DFT results

1. Sn$_{2}$H$_{2}$Cl$_{4}$ (P2$_{1}$/c, no. 14), at 2 GPa: LDA atomic volume 20.0 Å³/atom
2. CsMg$_{2}$Cu$_{2}$As$_{3}$ (Pmmm, no. 47): PBEsol atomic volume 22.7 Å³/atom
3. C$_{16}$H$_{10}$HgN$_{4}$S$_{4}$ (C2, no. 5): rVV10 atomic volume 12.3 Å³/atom; vs measured: volume 12.51 Å³/atom (105 K, diffraction)
4. TaNbNi$_{2}$Si$_{2}$ (Pmn2$_{1}$, no. 31), at 16 GPa: HSE06 atomic volume 12.5 Å³/atom
5. HfMo$_{2}$Si$_{2}$C$_{5}$ (P3m1, no. 156): r2SCAN atomic volume 12.5 Å³/atom
6. Lu$_{4}$AsTe$_{3}$ (Cmmm, no. 65), at 1.5 GPa: PBEsol atomic volume 25.0 Å³/atom
7. Li$_{5}$HCl$_{4}$ (I4/mmm, no. 139), uniaxial [110] strain of +2%: HSE06 atomic volume 15.7 Å³/atom
8. As$_{2}$S$_{3}$ (P$\bar{1}$, no. 2), +1% (001) biaxial strain: HSE06+D3 atomic volume 26.1 Å³/atom; vs measured: unstrained As2S3 (P-1): volume 24.42 Å³/atom (diffraction)
9. Nb$_{4}$V$_{2}$Mo$_{3}$ (P$\bar{3}$m1, no. 164), -2% (0001) biaxial strain: PBEsol atomic volume 15.5 Å³/atom
10. La4Y2C3Se3 (C2/m): PET-OMat-S (machine-learned potential) atomic volume 23.3 Å³/atom
11. Ti$_{3}$NbMn$_{4}$ (Pmmm, no. 47): PBEsol atomic volume 13.0 Å³/atom
12. NiPtAl12 (P-1): EAM (force field) atomic volume 15.8 Å³/atom
13. rhombohedral As$_{2}$Te$_{3}$, +2.25% (0001) biaxial strain: PET-OMat-S+D3(BJ) (machine-learned potential) atomic volume 27.5 Å³/atom; vs measured: unstrained As2Te3 (C2/m): volume 28.47 Å³/atom (diffraction)
14. Mg$_{4}$WTe$_{3}$O$_{16}$ (C2, no. 5), -1% (001) biaxial strain: PET-OMAD-S+D3(BJ) (machine-learned potential) atomic volume 11.0 Å³/atom
15. NiBr2 (Pa-3): LDA (remark: not the ground state; doubtful) atomic volume 18.1 Å³/atom; vs measured: NiBr2 (R-3m): volume 24.21 Å³/atom (diffraction)
16. Sc$_{2}$Pt$_{8}$P (P4/mmm, no. 123): MACE-MPA-0 (machine-learned potential) atomic volume 16.0 Å³/atom
17. CuInSn (P4mm), at 1 GPa: PET-OMAD-S (machine-learned potential) atomic volume 20.0 Å³/atom
18. Ga$_{3}$BP$_{4}$ (I$\bar{4}$2m, no. 121), at 3 GPa: PBEsol atomic volume 17.1 Å³/atom
19. MgP$_{2}$O$_{6}$ (C2/m, no. 12): CHGNet 0.3.0+D3(BJ) (machine-learned potential) atomic volume 11.4 Å³/atom
20. PtAgO$_{2}$ (P2/m, no. 10): SevenNet-l3i5 (machine-learned potential) atomic volume 14.3 Å³/atom
21. chalcopyrite AgAlSe2 (I-42d), -1% uniaxial strain along [001]: r2SCAN atomic volume 24.5 Å³/atom; vs measured: unstrained AgAlSe2 (I-42d): volume 23.83 Å³/atom (diffraction)
22. CdHg2Zn2S5 (R3m), at 2 GPa: PET-OMAD-S (machine-learned potential) atomic volume 22.0 Å³/atom
23. HfPd2In (P4/mmm), +1.6% biaxial strain in the (001) plane: optB88-vdW atomic volume 18.8 Å³/atom
24. Ba2CaSn2O7 (I4/mmm), at 10 GPa: GAM atomic volume 14.4 Å³/atom